Computed values

Compound	Symmetry	Case	Functional	Remark	Highest-frequency Γ mode without LO–TO splitting [cm^-1]	measured
monoclinic AgCuAl2	Cm	-	SevenNet-0 (machine-learned potential)	without LO-TO splitting	308	-
Mo3Cu2Al3	P3m1	-	EAM (force field)	without LO-TO splitting	273	-
orthorhombic ordered Al0.5In0.5P0.25As0.25Sb0.5	Fmm2	-2% axial strain in the [100] direction	HSEsol	without LO-TO splitting	389	-
cinnabar (HgS)	P3_221	under +1.5% shear between [0001] and [1-100]	rVV10	without LO-TO splitting	312	unstrained HgS (cinnabar, P3121): highest zone-centre phonon = 347.6 cm⁻¹ (powder, Raman spectroscopy)
hexagonal Cs2AgAuTe2	P-6m2	-	BEEF-vdW	without LO-TO splitting	116	-
rhombohedral GeBi2STe3	R3m	-	r²SCAN+rVV10	without LO-TO splitting	209	-
tetragonal ordered HgS0.5Se0.5	I4_1/amd	P = 2 GPa	SevenNet-l3i5 (machine-learned potential)	without LO-TO splitting	230	-
calcite-type GaBO3	R-3c	-1.6% uniaxial strain along [0001]	DFT-PBEsol	without LO-TO splitting	1232	-